| Crystal | Space group | System | Theory | Remark | Result | lab value |
|---|---|---|---|---|---|---|
| Cu<sub>7</sub>Al intermetallic | Fm-3m | - | HSE06 | - | lowest zone-center optical phonon frequency (negative if imaginary) 100.9 cm-1 | - |
| Ca<sub>2</sub>NSbSr | P4/mmm | - | PET-MAD-S 1.6+D3(BJ) (machine-learned potential) | - | compression modulus 60 GPa | - |
| Ba<sub>3</sub>InN<sub>3</sub> (barium indium nitride) | P6<sub>3</sub>/m | - | r2SCAN | without LO-TO splitting | ω<sub>max</sub>(Γ) 519 cm-1 | - |
| Hg4SSeTe2 | R3m | - | PBEsol | - | volume per atom 31 Å³ per atom | - |
| YCu<sub>2</sub>Ga<sub>3</sub> intermetallic | P6/mmm | - | HSEsol | - | computed energy gap 0.0 eV | - |
| PtCu intermetallic | P4/nmm | - | PBEsol | - | average DOS within approximately ±0.2 eV of the Fermi level 0.844 states/eV per atom; Fermi-surface average of v<sub>F</sub> 4.063 10⁵ m/s; G<sub>H</sub> 74.56 GPa; E<sub>Hill</sub> 201.1 GPa; elastic stiffness c11 349.6 GPa; elastic stiffness c12 149.3 GPa | - |
| S<sub>2</sub>SeZn<sub>3</sub> | R3m | - | PBEsol | without LO-TO splitting | ω<sub>max</sub>(Γ) 333 cm-1 | - |
| Ag<sub>3</sub>Si (silver silicide) | C2/m | - | PBEsol | - | volume per atom 16 Å³ per atom | - |
| BaZrN<sub>2</sub> (barium zirconium nitride) | P4/nmm | at 12 GPa | r2SCAN | - | volume per atom 17 Å³ per atom | - |
| Ra<sub>3</sub>SrSe<sub>4</sub> (radium strontium selenide) | Cmmm | - | HSE06+BSE | - | 589 nm refractive index with excitonic contributions included 2.549 | - |
| KRb2TlCl6 | R-3 | - | r2SCAN+SOC | - | volume per atom 33 Å³ per atom | - |
| Y3GaO6 | Cmc21 | at 4 GPa | r2SCAN+D3(BJ)+SOC | - | volume per atom 13 Å³ per atom | - |
| MgYAu<sub>2</sub>Ga<sub>2</sub> intermetallic | P-3m1 | - | PBEsol | - | bulk resistivity × MFP, basal plane 11.88 10⁻¹⁶ Ω m²; ρλ along the c-axis 8.817 10⁻¹⁶ Ω m²; ν<sub>H</sub> 0.324; polycrystalline longitudinal sound velocity 3.861 km s⁻¹; v<sub>t</sub> (polycrystal) 1.968 km s⁻¹; elastic-constant Debye temperature T<sub>D</sub> 247.0 K | - |
| Zr<sub>2</sub>MoAg intermetallic | P4/mmm | - | MACE-MPA-0 (machine-learned potential) | - | elastic stiffness c44 31.87 GPa; ν<sub>H</sub> 0.366; polycrystalline longitudinal sound velocity 4.512 km s⁻¹; v<sub>t</sub> (polycrystal) 2.076 km s⁻¹; elastic-constant Debye temperature T<sub>D</sub> 258.7 K | - |
| Ge2NiCl6 | P-3 | - | rVV10 | without LO-TO splitting | ω<sub>max</sub>(Γ) 266 cm-1 | - |
| SrAuIn<sub>2</sub>Ge (strontium gold indium germanide) | I4mm | +0.5% uniaxial strain along [110] | rVV10 | - | volume per atom 26 Å³ per atom | - |
| PbWF<sub>6</sub> (lead tungsten fluoride) | Fm-3m | - | LDA | - | elastic stiffness c11 168.8 GPa; elastic stiffness c12 18.06 GPa; elastic stiffness c44 -1.82 GPa | - |
| Sc<sub>2</sub>Au<sub>3</sub>In<sub>2</sub> intermetallic | R-3m | - | N12 | - | average DOS within approximately ±0.2 eV of the Fermi level 0.576 states/eV per atom | - |
| MgScCuPt | P4mm | - | WC+SOC | - | average DOS within approximately ±0.2 eV of the Fermi level 0.509 states/eV per atom | - |
| CaLaPdCu intermetallic | F-43m | - | LDA | - | volume per atom 21 Å³ per atom | - |
| SrRuO3 | I4/mcm | -2% uniaxial strain along [001] | HSE06 | - | net spin moment 0.4 μB/atom | unstrained SrRuO3 (GdFeO3-type orthorhombic perovskite, Pnma): saturation moment per atom = 0.32 μB (approximate) |
| Ca<sub>2</sub>ZnO<sub>3</sub> (calcium zinc oxide) | Cmc2<sub>1</sub> | - | rigid-ion Morse (force field) | - | volume per atom 15 Å³ per atom | - |
| MgTaCo<sub>2</sub> intermetallic | P4/mmm | +0.8% biaxial strain in the (001) plane | r2SCAN+rVV10 | - | computed energy gap 0.0 eV | - |
| Ba<sub>2</sub>F<sub>2</sub>MgTe<sub>2</sub> | P-4m2 | - | HSE06 | without LO-TO splitting | ω<sub>max</sub>(Γ) 308 cm-1 | - |
| cubic SeZn | - | +2% biaxial strain in the (110) plane, other dimensions held | r2SCAN | - | E<sub>strained</sub> − E<sub>unstrained</sub> 8.063 meV/atom; half-trace of the in-plane stress tensor (compression negative) 2.849 GPa | - |
| Sc2SSe2 | Immm | - | PBEsol | - | formation energy -1.8 eV/atom | - |
| Si | Ia-3 | -1% biaxial strain in the (001) plane | SCC-DFTB (tight binding) | - | volume per atom 18 Å³ per atom | unstrained Si (Ia-3): volume = 18.26 Å³/atom (diffraction) |
| MgNi<sub>2</sub>Al intermetallic | P4/mmm | +1.5% uniaxial strain along [110] | MACE-MPA-0 (machine-learned potential) | - | volume per atom 13 Å³ per atom | - |
| pseudobrookite-type MgO<sub>5</sub>Ti<sub>2</sub> | - | - | PET-MAD-S 1.6 (machine-learned potential) | - | volume per atom 11 Å³ per atom | volume = 11.37 Å³/atom (diffraction) |
| Cd<sub>4</sub>MgS<sub>3</sub>Te<sub>2</sub> | I-4m2 | - | r2SCAN | without LO-TO splitting | ω<sub>max</sub>(Γ) 304 cm-1 | - |
| Au<sub>2</sub>CdSnSe<sub>4</sub> (gold cadmium tin selenide) | I-42m | - | r2SCAN+D3(BJ) | - | volume per atom 27 Å³ per atom | - |
| Nb<sub>2</sub>Se (niobium selenide) | P4/nmm | - | HSE06+D3(BJ) | - | average DOS within approximately ±0.4 eV of the Fermi level 0.396 states/eV per atom; ω<sub>max</sub>(Γ) of the simulation cell 286.7 cm-1 | - |